* Zn4OS3 (space group P-43m): r2SCAN rigidity modulus 37 GPa, modulus of elasticity in tension 97 GPa
* Ca2TaSi6N11 (space group P4bm): at 0 K, r²SCAN maximum rij^S 1.71 pm/V, max. n³r^S 18.6 pm/V, maximum clamped electro-optic figure of merit n³r/ε (ε along the field) 1.85 pm/V
* Na2Zn4W4SiO16F6 (space group C2/m): r²SCANh formation energy per atom -2.41 eV atom⁻¹
* Sr2MgH4F2 (space group I4/mmm): r²SCAN, without spin-orbit coupling, over all directions effective mass of electrons 0.51 m0
* RuN3F2 (space group C2/m): r²SCAN+rVV10 net magnetization 0.00 Bohr magnetons per atom
* IrGe (space group Pnma): derived from Eliashberg theory (on r²SCAN's linear response, with PBEsol's spin-orbit correction) depairing current density Jd of the defect-free crystal 39 MA/cm²
* tetragonal bismuth chloride oxide: r²SCAN+rVV10 computed band gap 2.98 eV; vs lab value: band gap = 3.4 eV (matlockite (PbFCl type), approximate)
* YIrN2 (space group R-3m): r2SCAN volume 11.6 Å3/atom
* CdSc2O4 (space group Pnma): HSEsol volume 11.3 Å3/atom
* CuBe4N3 (space group R-3m): MPB, on r²SCAN+rVV10 with the gap of HSE06 shortest anomalous-dispersion wavelength λ_min of a waveguide 985 nm
* dimolybdenum carbide (space group Pbcn): linear response in r²SCAN electron-phonon mass enhancement parameter λ at the r2SCAN level 0.71; vs lab value: electron–phonon coupling constant = 0.51 (polycrystal, by McMillan's formula, inverted McMillan formula)
* BiMnGaO5 (space group Pbam), temperature: 300: Boltzmann equation in r²SCAN+U mode-averaged phonon linewidth normalized by frequency at 300 K in r2SCAN with a Hubbard U correction 2.4 %, κC/(κP + κC) at T = 300 K (r2SCAN+U phonon BTE) 15.29 %
* Cs6CdGeSb4 (space group P21/m): r2SCAN computed smallest valence-to-conduction band separation at the same k-point 0.59 eV
* HfTi2GeO8 (space group C2): r2SCAN static dielectric constant ε0 24.1
* HfSeS (space group P3m1): r²SCAN+D4 net magnetization 0.00 Bohr magnetons per atom
* CoCu2Ga2 (space group I4/mmm): r2SCAN maximum on-site magnetic moment 0.90 μ_B, saturation magnetic polarisation Js 0.16 T, magnitude of the spin polarisation of the Fermi-level density of states 12 %, min(E_non-FM) − EFM 5 meV per magnetic atom